At the CHGNet 0.3.0+D3(BJ) (machine-learned potential) level, As2Te3 (space group Pnma) shows a mean atomic volume of 27 Å³/atom. Measurements on As2Te3 (C2/m) find a volume of 28.25 Å³/atom (diffraction). At the HSE level, orthorhombic Al2 Cu2 Ir1 Ru1 (space group Fmm2, no. 42) shows a mean atomic volume of 14 Å³/atom. According to MACE-MPA-0 (machine-learned potential), triclinic Cu1 Ir4 Ni3 (space group P-1, no. 2) has a mean atomic volume of 13 Å³/atom. According to GGA-PBEsol, rhombohedral Al1 Ga1 In5 P7 (space group R3m, no. 160) (+2.4% biaxial strain parallel to (0001)) has a mean atomic volume of 25 Å³/atom. According to HSE, Sr2Pt3LiSb4 (space group P-4m2) has a mean atomic volume of 23 Å³/atom. According to GGA-PBEsol, tetragonal Al3 La2 Pd4 Si1 (space group P-4m2, no. 115) (+0.8% biaxial strain parallel to (100)) has a mean atomic volume of 19 Å³/atom. At the DFT-LDA level, trigonal Al1 B1 N2 (space group P3m1, no. 156) shows a mean atomic volume of 8 Å³/atom. At the SCAN+rVV10 level, orthorhombic Bi1 Ni1 Zr1 (space group Cmcm, no. 63) shows a mean atomic volume of 21 Å³/atom. According to HSE, cubic F6 Pb1 Rb1 Rh1 (space group F-43m, no. 216) (under an applied pressure of 2 GPa) has a mean atomic volume of 15 Å³/atom. At the MACE-MPA-0 (machine-learned potential) level, orthorhombic Hf1 N1 O2 Sc1 (space group I212121, no. 24) (+2% biaxial strain parallel to (001)) shows a mean atomic volume of 13 Å³/atom. According to r²SCAN, CaPbY4O8 (space group F-43m) has a mean atomic volume of 16 Å³/atom. According to BEEF-vdW, orthorhombic Ni2 O3 Sr1 (space group Cmmm, no. 65) has a mean atomic volume of 14 Å³/atom. At the GGA-PBEsol level, orthorhombic Ni2 Si1 (space group Pnma, no. 62) shows a mean atomic volume of 11 Å³/atom. In the lab, it shows a volume of 10.92 Å³/atom (diffraction). At the OFR2 level, orthorhombic Al6 Ti1 W2 (space group C222, no. 21) shows a mean atomic volume of 15 Å³/atom. At the DFT-LDA level, hexagonal NiS (-2.25% biaxial strain parallel to (0001)) shows a mean atomic volume of 12 Å³/atom. Experiment gives unstrained NiS (P63/mmc) a volume of 13.60 Å³/atom (diffraction). According to r²SCAN, monoclinic Ge6 Se5 Te1 (space group C2/m, no. 12) (under an applied pressure of 1 GPa) has a mean atomic volume of 23 Å³/atom. According to MACE-MPA-0 (machine-learned potential), TiPd3Si5 (space group Imm2) has a mean atomic volume of 17 Å³/atom. According to rVV10, C6H14N2 (space group P21/c) (+2.25% biaxial strain in the (001) plane) has a mean atomic volume of 8 Å³/atom. In experiments on unstrained C6H14N2 (P21/c), the volume is 8.56 Å³/atom (170 K, diffraction). According to GGA-PBEsol, Au2SnSb (space group P4/mmm) (-1.6% uniaxial strain along [110]) has a mean atomic volume of 22 Å³/atom. According to r²SCAN, L12 PdCu3 ([001] axis strained uniaxially by -2%) has a mean atomic volume of 12 Å³/atom. In experiments on unstrained PdCu3 (Pm-3m), the volume is 12.56 Å³/atom (diffraction). At the r²SCAN level, rhombohedral O6 Sc1 Y3 (space group R-3, no. 148) (+1.5% biaxial strain parallel to (10-10)) shows a mean atomic volume of 14 Å³/atom. At the SevenNet-l3i5 (machine-learned potential) level, monoclinic O8 Sc1 Ta2 V1 (space group P2, no. 3) shows a mean atomic volume of 12 Å³/atom. According to r2SCAN+D3(BJ), cubic Xe (space group Im-3m, no. 229) has a mean atomic volume of 63 Å³/atom. At the r²SCAN level, AlB2-type TiB2 shows a mean atomic volume of 9 Å³/atom. In the lab, it shows a volume of 8.55 Å³/atom (diffraction).